First-principles data

TaTiCN (R3m, #160) by GGA-PBEsol -> V/N 10.2 A^3/atom
ordered Ge0.5Sn2.5N4 (Pm, #6), applied [001]–[010] shear of +4.5% by GGA-PBE -> mean distance to the closest neighbouring atom 1.996 Å, shortest center-to-vertex distance in the Ge coordination polyhedron 1.862 Å, longest Ge bond length in the first coordination shell 1.976 Å
ordered Mo0.5W0.5B (I41md, #109) by MACE-MPA-0 (machine-learned potential) -> bulk elastic modulus 398 GPa
CaCdSn (P-62m) by GGA-PBEsol -> E_form -0.55 eV/atom
ReWS2Se2 (P3m1, #156), under 1.5 GPa pressure by PBE+D3(BJ) -> volume change -2.565 %
YBCO-124 (Ba2YCu4O8) by GGA-PBE -> E_form -1.67 eV/atom
In2NP (Pmc21), +2% uniaxial strain along [100], other dimensions held by GGA-PBEsol (remark: without LO-TO splitting) -> top zone-centre optical mode 503 1/cm
H12CuGeN2O6 (P-1, #2) by PBEsol+D3 -> max. atomic spin moment m_s 0.594 Bohr magnetons
zinc-blende HfC (F-43m), -1.2% uniaxial strain along [111] by GGA-PBEsol -> E_strain 0.984 meV atom⁻¹, σ (uniaxial, tension positive) -1.632 GPa
ordered InSe0.75S0.25 (P-6m2, #187) by r²SCAN+D3(BJ) -> density ρ 5.239 g/cm3, mean distance to the closest neighbouring atom 2.614 Å, a-axis length 3.984 Å, c-axis length 33.58 Å
Si5GeN8 (Pm), +1.5% biaxial strain in the (001) plane, other dimensions held by GFN1-xTB (tight binding) -> direction-averaged hole mass m_h (harmonic mean) 1.856 mₑ, E_strain 6.746 meV atom⁻¹, half-trace of the in-plane stress tensor (compression negative) 6.041 GPa
NaCl-type YS by LDA -> V/N 19.8 A^3/atom [lab value: volume = 20.65 Å³/atom (diffraction)]
Nb2CN (R-3m, #166) by LDA -> electronic density of states near the Fermi level (within about 0.4 eV) 0.324 states/eV per atom
WTiAl10 (P312, #149) by GGA-PBE (remark: doubtful) -> electronic density of states near the Fermi level (within about 0.4 eV) 0.476 states/eV per atom
SrCaVO4 (I4mm) by CHGNet 0.3.0 (machine-learned potential) (remark: without LO-TO splitting) -> top zone-centre optical mode 524 1/cm
NaLaZr2O6 (P4/mmm, #123) by MACE-MPA-0 (machine-learned potential) -> V/N 14.4 A^3/atom
CaSrCrBiSe6 (F-43m, #216) by SevenNet-l3i5 (machine-learned potential) -> V/N 28.5 A^3/atom
ordered GaTe0.75Se0.25 (P3m1, #156) by r²SCAN+D3(BJ) (remark: doubtful) -> average electron effective mass 0.15 mₑ
Ti3Nb3Al2C4 (P3m1), +1.5% biaxial strain in the (0001) plane by GGA-PBEsol -> perpendicular strain ε_⊥ along the (0001) normal -1.072 %
Ni3Au (Pm-3m) by LDA (remark: doubtful: it includes the strain energy of another functional's geometry) -> E_form 0.15 eV/atom
Bi2Se3O10 (C2/c, #15), -3.6% (001) biaxial strain by GGA-PBE -> E_strain 8.474 meV atom⁻¹, half-trace of the in-plane stress tensor (compression negative) -2.249 GPa
IrPdGe2 (Pmc21) by r²SCAN -> a-axis length 3.635 Å, b 6.266 Å, c-axis length 5.577 Å, density ρ 11.61 g/cm3, mean distance to the closest neighbouring atom 2.473 Å
ordered Ta0.25Nb0.75P (C2, #5) by r²SCAN (remark: doubtful: it includes the strain energy of another functional's geometry) -> E_form -1.08 eV/atom
AuGa2 (Fm-3m) by GGA-PBE -> bulk elastic modulus 70 GPa
CrSnNbO6 (R3) by PBE+U -> V/N 13.7 A^3/atom
ordered AlP0.75As0.25 (I-42m, #121) by GGA-PBEsol -> direction-averaged hole mass m_h (harmonic mean) 0.318 mₑ, modulus of rigidity (Hill average) 44.08 GPa, Young's modulus (Voigt–Reuss–Hill average) 112.4 GPa, second-order elastic constant C11 122.8 GPa, second-order elastic constant C12 63.29 GPa
ZnSe (F-43m, #216), keeping the ZnS lattice by GW (G0W0 from LDA) -> computed energy band gap 2.63 eV [lab value: unstrained ZnSe (zincblende, F-43m): band gap = 2.82 eV (0 K)]
CsRbSnFI5 (Imm2, #44) by GGA-PBEsol -> E_form -1.36 eV/atom
YLaSiGeO7 (P1, #1), +1.2% (010) biaxial strain by GGA-PBEsol -> a-axis length 4.879 Å, b 5.738 Å, c-axis length 5.922 Å, density ρ 4.648 g/cm3, mean distance to the closest neighbouring atom 1.800 Å, shortest center-to-vertex distance in the La coordination polyhedron 2.348 Å
Ta3CN2 (Cm, #8) by PET-OMat-S (machine-learned potential) -> E_form -0.91 eV/atom
Pt3IrGe2Si2 (Pm, #6) by GGA-PBE -> E_form -0.55 eV/atom
AuCuSn2 (P3m1, #156) by r²SCAN (remark: doubtful: it includes the strain energy of another functional's geometry) -> E_form -0.08 eV/atom